Task: estimate the DFT-r2SCAN result for cubic PtMg₂Si in F4̄3m, No. 216.
Answer: mean atomic volume 15.6 Å3/atom
As measured, PtMg2Si (P63/mmc) has a volume of 16.73 Å³/atom (diffraction).

Task: estimate the r²SCAN+rVV10 result for Zr2IBr3 in P21/m.
Answer: mean atomic volume 27.5 Å3/atom

Task: estimate the DFT-r2SCAN result for antiferrodistortive europium(II) titanate.
Answer: mean atomic volume 11.8 Å3/atom
In the lab, EuTiO3 (Pm-3m) shows a volume of 11.91 Å³/atom (diffraction).

Task: estimate the r²SCAN+rVV10 result for triclinic NbSiSe₄Br₄ in P1̄, No. 2.
Answer: mean atomic volume 30.1 Å3/atom